{"formula": "CaHf3N4 (calcium hafnium nitride)", "sg": "R-3m", "xc": "r2SCAN+rVV10", "ΔE_f [eV/atom]": -1.97}
{"formula": "alpha-MoCs2O4", "xc": "r2SCAN+rVV10", "ΔE_f [eV/atom]": -2.32, "experiment": "formation enthalpy -1514 kJ/mol (298.15 K, solution calorimetry)"}
{"formula": "Ta2PbN2Cl6", "sg": "C2/m", "xc": "r2SCAN+rVV10", "ΔE_f [eV/atom]": -1.48}
{"formula": "ScGeSe3", "sg": "P-31m", "xc": "r2SCAN+rVV10", "ΔE_f [eV/atom]": -1.11}
{"formula": "SrCu2O4 (strontium copper oxide)", "sg": "I4_1/a", "xc": "hybrid DFT (HSE06)", "ΔE_f [eV/atom]": -1.21}
{"formula": "BiScO4", "sg": "Pca21", "xc": "DFT (r2SCAN)", "ΔE_f [eV/atom]": -2.10}
{"formula": "Cd2Al4Cr3Te12", "sg": "C2/m", "xc": "r2SCAN+rVV10", "ΔE_f [eV/atom]": -0.50}
{"formula": "CsInBr3 (cesium indium bromide)", "sg": "P2_1/c", "xc": "HSE06+D3", "ΔE_f [eV/atom]": -1.37}
{"formula": "Sc2ReSi2 (scandium rhenium silicide)", "sg": "Immm", "xc": "DFT (r2SCAN)", "ΔE_f [eV/atom]": -0.72}
{"formula": "Bi2Pt2O7 (bismuth platinum oxide)", "sg": "Fd-3m", "xc": "r2SCAN+rVV10", "ΔE_f [eV/atom]": -1.03}
{"formula": "MgAgAsS3", "sg": "P2_13", "xc": "DFT (r2SCAN)", "ΔE_f [eV/atom]": -0.62}
{"formula": "Hf3Ta2Si6S", "sg": "Pmmn", "xc": "DFT (r2SCAN)", "ΔE_f [eV/atom]": -0.73}
{"formula": "TlCo3O6 (thallium cobalt oxide)", "sg": "C2/m", "xc": "DFT (r2SCAN)", "ΔE_f [eV/atom]": -1.18}
{"formula": "Co6Gd2Ba2B6Br", "sg": "Amm2", "xc": "DFT (r2SCAN)", "ΔE_f [eV/atom]": -0.55}
{"formula": "BaPb8V6O24 (barium lead vanadium oxide)", "sg": "P-3m1", "xc": "DFT (r2SCAN)", "ΔE_f [eV/atom]": -2.19}
{"formula": "Ag4BeAl2Si3O12", "sg": "P-42c", "xc": "hybrid DFT (HSE06)", "ΔE_f [eV/atom]": -2.18}
{"formula": "Sr2FeScO5 (strontium iron scandium oxide)", "sg": "Pmc2_1", "xc": "r2SCAN+U", "ΔE_f [eV/atom]": -3.00}
{"formula": "Na-Sc-Ir-Ag compound NaSc5Ir4Ag2", "sg": "I4/mmm", "xc": "DFT (r2SCAN)", "ΔE_f [eV/atom]": -0.80}
{"formula": "Co2FeGe2As4", "sg": "P2_1/c", "xc": "DFT (r2SCAN)", "ΔE_f [eV/atom]": -0.08}
{"formula": "Bi25RhMg24Li2Na26", "sg": "P2", "xc": "r2SCAN+rVV10", "ΔE_f [eV/atom]": -0.48}
{"formula": "Y2Zr2N3 (yttrium zirconium nitride)", "sg": "R-3m", "xc": "DFT (r2SCAN)", "ΔE_f [eV/atom]": -1.62}
{"formula": "Ti-Mn compound TiMn", "sg": "Pm-3m", "xc": "DFT (r2SCAN)", "ΔE_f [eV/atom]": -0.12}
{"formula": "IrPt4NiCu4Te11I4", "sg": "C2/m", "xc": "r2SCAN+rVV10", "ΔE_f [eV/atom]": -0.25}
{"formula": "SrYGe (strontium yttrium germanide)", "sg": "I4/mmm", "xc": "DFT (r2SCAN)", "ΔE_f [eV/atom]": -0.68}